Simulation summary

crystal; space group; case; experiment; theory; remark; result
tetragonal barium titanate; -; -3.6% biaxial strain in the (001) plane; -; RPBE; -; "energy relative to the unstrained cell 17.63 meV/atom; mean in-plane stress, positive in tension -4.478 GPa"
MnNiCl4; -; two-dimensional (2D) nanosheet; -; r²SCAN+rVV10; -; magnetic moment 1.17 μB per atom
YSc2N3; P-3m1; -; -; r²SCAN+rVV10; -; "elastic constant C13 93.16 GPa; elastic constant C33 415.0 GPa; elastic constant C44 149.9 GPa; Poisson's ratio (Hill average) 0.197; longitudinal speed of sound in a polycrystal 8.982 km/s; transverse speed of sound in a polycrystal 5.518 km/s"
Bi2AlFeO6; R3; +1.5% uniaxial strain along [0001]; -; WC; not the ground state; volume 11.9 Å³ per atom
Cs2Tl2BrCl5; I4mm; -2.4% uniaxial strain along [100]; -; DFT-PBEsol; -; "lattice constant c 11.34 Å; density 4.503 g/cm³; mean distance to the nearest neighbour 2.873 Å; shortest distance from Tl to its first shell of neighbours 2.602 Å; longest distance from Tl to its first shell of neighbours 3.084 Å; mean transverse strain 0.948 %"
WMoO4; -; two-dimensional (2D) nanosheet; -; LAK; -; electron affinity 5.47 eV
Ru3Co; R-3m; on the lattice of Ru3Rh; -; DFT-PBEsol; -; "resistivity times mean free path, ρλ (in the basal plane) 4.089 10⁻¹⁶ Ω m²; resistivity times mean free path, ρλ (along c) 5.782 10⁻¹⁶ Ω m²"
Ge3SiO8; R-3; +1.6% uniaxial strain along [1-100]; -; PBE+D3(BJ); -; theoretical smallest direct gap 1.522 eV
Zr2Mo2C3Si; P6_3mc; +0.75% uniaxial strain along [1-100]; -; DFT (r2SCAN); -; mean transverse strain -0.210 %
FePtPdNi; Pmmm; -; -; optB86b-vdW; -; magnetic moment 1.16 μB per atom
LuIn3; Pm-3m; -; volume = 23.59 Å³/atom (diffraction); DFT-PBEsol; -; volume 23.1 Å³ per atom
Rh6PtNi; P-6m2; -; -; MACE-MPA-0 (machine-learned potential); -; bulk modulus 248 GPa
chalcopyrite ZnSnP2; I-42d; -; band gap = 1.45 eV (298 K); HSEsol; -; theoretical band gap 1.63 eV
InSbSe2Te; R3m; -1% biaxial strain in the (0001) plane; -; GW (G0W0@PBE); doubtful: the step to a band edge, which was taken from another method's bands, may not hold here; theoretical smallest direct gap 0.473 eV
β-LiAsSe2; -; -; band gap = 1.06 eV (powder); GW (G0W0@PBEsol); -; theoretical band gap 0.67 eV
LaPbAlTiO6; P42/mmc; -1% biaxial strain in the (001) plane; -; PET-MAD-S 1.6 (machine-learned potential); -; "energy relative to the unstrained cell 2.641 meV/atom; mean in-plane stress, positive in tension -3.704 GPa"
In2Ga3PAs4; R3m; -; -; DFT-PBE; -; formation energy -0.30 eV per atom
silver bismuth sulfide; R-3m; +2.4% uniaxial strain along [11-20]; "unstrained AgBiS2 (matildite, P-3m1): density = 6.99 g/cm³ (calculated from cell, X-ray); unstrained AgBiS2 (β, matildite, R-3m): a = 4.07, c = 19.06 Å"; DFT-PBEsol; -; "lattice constant c 18.27 Å; density 7.411 g/cm³; mean distance to the nearest neighbour 2.714 Å; shortest distance from Bi to its first shell of neighbours 2.824 Å; longest distance from Bi to its first shell of neighbours 2.838 Å; mean transverse strain -0.922 %"
W2Mo2SSe7; Pm; +3% biaxial strain in the (001) plane; -; r²SCAN+rVV10; -; electron effective mass 0.67 electron masses
GaAlP2; P-4m2; +2% biaxial strain in the (001) plane, other dimensions held; -; revPBE; -; "energy relative to the unstrained cell 8.919 meV/atom; mean in-plane stress, positive in tension 3.257 GPa"
MgLa2MoO6; R-3; -; -; DFT (r2SCAN); -; "density of states within about 0.2 eV of the Fermi level 0.457 states/eV per atom; spin polarisation near the Fermi level 100 %; largest spin moment on one atom 1.627 μB"
Sb2O2ClBr; -; two-dimensional (2D) nanosheet, +4.8% uniaxial strain in its plane, at right angles to a shortest lattice vector; -; DFT-PBEsol; -; transverse strain in the plane -1.662 %
Ti2V2Si3Ge; Pm; -; -; DFT (r2SCAN); -; "shortest distance from Si to its first shell of neighbours 2.358 Å; longest distance from Si to its first shell of neighbours 2.804 Å"
W2MoS6; -; two-dimensional (2D) nanosheet, +4.8% uniaxial strain along a shortest lattice vector, other dimensions held; -; DFT-PBE; -; theoretical band gap 1.36 eV